DFT results

Q: What does PBEsol give for gamma-Ge3N4 (Fd-3m)?
A: The compression modulus is 235 GPa.
Experiment gives it a bulk modulus of 295 GPa (powder, high-pressure equation of state).

Task: estimate the PBE result for HgZn4S3Se2 (R3m).
Answer: compression modulus 62 GPa

Q: What does PET-OMat-S (machine-learned potential) give for Ru3Si2 (P-6m2)?
A: The compression modulus is 218 GPa.

Task: estimate the PBEsol result for fcc metallic rhodium.
Answer: compression modulus 297 GPa
When it is measured, the bulk modulus is 269 GPa.

Task: estimate the PBEsol result for stannite-type CZGS.
Answer: compression modulus 86 GPa

Task: estimate the PBEsol result for face-centered cubic thorium (face-centered cubic starting structure).
Answer: compression modulus 59 GPa
When it is measured, the bulk modulus is 57.8 GPa (single crystal, 200 K, from single-crystal elastic constants).

Q: What does PET-OMat-S (machine-learned potential) give for HfZr₂Fe (P4/mmm)?
A: The compression modulus is 104 GPa.

Q: What does PBEsol give for YScAlN₃ (P3m1)?
A: The compression modulus is 203 GPa.

Q: What does PBE+D3 give for Al₂TeSe (R3m)?
A: The compression modulus is 28 GPa.

Q: What does LAK give for zinc-blende gallium(III) phosphide (F4̄3m)?
A: The compression modulus is 80 GPa.
As measured, it has a bulk modulus of 88.8 GPa.

Task: estimate the PET-OMAD-S (machine-learned potential) result for Ag₃Bi (Pm3̄m).
Answer: compression modulus 82 GPa

Q: What does PBEsol give for trigonal Se (P3221)?
A: The compression modulus is 29 GPa.
As measured, it has a bulk modulus of 8.3 GPa (298 K).